Q: What does r²SCAN give for ScInAl2O6 (R3)?
A: The theoretical band gap is 4.26 eV.

Q: What does PBE0@PBE give for Cd3 Mg3 S1 Se11 Zn6 (No. 157)?
A: The theoretical band gap is 2.67 eV.

Q: What does HSE06@PBE give for the (10-10) surface plane of wurtzite cadmium telluride (12.1 Å film)?
A: The theoretical band gap is 1.82 eV.
As measured, CdTe (P63mc) has a band gap of 1.47 eV (film, UV-Vis absorption).

Task: estimate the HSE06+D3(BJ) result for As1 In3 N1 P1 (No. 8).
Answer: theoretical band gap 0.00 eV